- ZnSiCS, slab cut parallel to the (11$\bar{2}$0) plane, about 8 Å thick (on the ordered crystal's own axes), with Te for the outermost S: DFT (PBE) theoretical VBM–CBM gap 0.6 eV
- hexagonal lead sulphide [P6$_{3}$mc], (10$\bar{1}$0)-oriented surface, 3.6 Å film: PW91 theoretical VBM–CBM gap 0.8 eV [experiment: PbS (phase not stated): band gap 0.4 eV (298 K, depends on assumed effective masses, p-n junction measurements)]
- LiNbO3-type lithium tantalate, (11$\bar{2}$0)-oriented surface, 5.1 Å film: PBE0@PBE theoretical VBM–CBM gap 6.4 eV [experiment: bulk LiTaO3 (R3c): band gap 4.7 eV]
- hexagonal Na$_{6}$ZnS$_{4}$ [P6$_{3}$mc]: r2SCAN+D3(BJ) theoretical VBM–CBM gap 2.8 eV [experiment: band gap 3.47 eV (diffuse reflectance)]
- hexagonal molybdenum ditelluride: GLLB-SC theoretical VBM–CBM gap 1.2 eV [experiment: band gap 1.0 eV (single crystal, resistivity versus temperature)]
- rhombohedral NaKCl$_{2}$ [R$\bar{3}$m], (11$\bar{2}$0)-oriented surface, 4.3 Å film: HSE06@PBE theoretical VBM–CBM gap 5.8 eV
- monoclinic PdAsP [Cc]: DFT (PBEsol) theoretical VBM–CBM gap 0.4 eV [experiment: PdAsP (phase not stated): band gap 0.45 eV (ceramic, thermal gap, from data above 550 K, resistivity vs temperature)]
- monoclinic KY$_{2}$AgO$_{4}$ [C2/m], (010)-oriented surface, 8.6 Å film: DFT (PBEsol) theoretical VBM–CBM gap 2.5 eV
- monoclinic PtPdSe$_{4}$ [P2$_{1}$/c], (010)-oriented surface, 5.9 Å film: DFT (PBEsol) theoretical VBM–CBM gap 1.0 eV
- tetragonal PbSnO$_{2}$ [P4mm], atomically thin sheet, 2 layers: hybrid DFT (HSE06) theoretical VBM–CBM gap 1.7 eV
- InGaSeTe, sheet: PW91 theoretical VBM–CBM gap 0.5 eV
- diamond (carbon), (111)-oriented surface, 6.2 Å film, hydrogen-capped: DFT (PBE) (remark: doubtful) theoretical VBM–CBM gap 3.6 eV [experiment: bulk C (diamond, Fd-3m): band gap 5.4 eV (0 K)]